First-principles data

La$_{2}$Cl$_{3}$I$_{3}$ (Amm2, No. 38), neutral native La interstitial, supercell of 24 atoms | vdW-DF2 | calculated widest DOS gap near the Fermi level E$_{F}$: 1.643 eV | calculated HOMO-LUMO energy gap ΔE$_{HL}$: 0.155 eV
Sc$_{2}$AlIn$_{3}$N$_{6}$ (C2/m, No. 12), (010)-oriented surface, 9.5 Å slab | r2SCAN meta-GGA (remark: doubtful: it includes the strain energy of another functional's geometry) | surface energy: 2.0 J/m2
ZrTiSi$_{2}$ (Pmc2$_{1}$, No. 26), (010)-oriented surface, 15.5 Å slab | DFT (PBEsol) (remark: doubtful: it includes the strain energy of another functional's geometry) | surface energy: 2.6 J/m2
SnSiO4 (Cmmm), (010) surface, 6.4 Å film | DFT (PBE) (remark: doubtful: it includes the strain energy of another functional's geometry) | surface energy: 0.9 J/m2
AgGaO$_{2}$ (P3m1, No. 156) | DFT-LDA | lattice constant a: 3.090 Å | lattice constant c: 6.114 Å
cubic ZrN | DFT (PBE) | V/N: 12 Å³ per atom; vs experiment: volume 11.99 Å³/atom (diffraction)
Zn2SiO4 (Pbam), (010) surface, 14.0 Å film | PBE0 | calculated direct gap E$_{g}$,dir: 4.568 eV; vs experiment: bulk Zn2SiO4 (willemite, R-3): band gap 5.4 eV
Y$_{2}$HfSiO$_{7}$ (Cm, No. 8) | DFT-LDA | lattice constant a: 6.742 Å | unit cell dimension b: 9.065 Å | lattice constant c: 5.123 Å | mass density: 5.357 g cm⁻³ | average nearest-neighbor distance: 1.840 Å | Hf–neighbour distance averaged over the 4 closest atoms: 1.942 Å